Computed values

Within QSGW with the vertex, wurtzite LiCl is found to have a vertex-corrected QSGW direct band gap of 9.66 eV and a fundamental gap from vertex-corrected quasiparticle self-consistent GW of 9.66 eV. Measurements on LiCl (Fm-3m) find a band gap of 9.4 eV. Measurements on LiCl (rock salt, Fm-3m) find a band gap of 9.4 eV (mostly low-temperature values).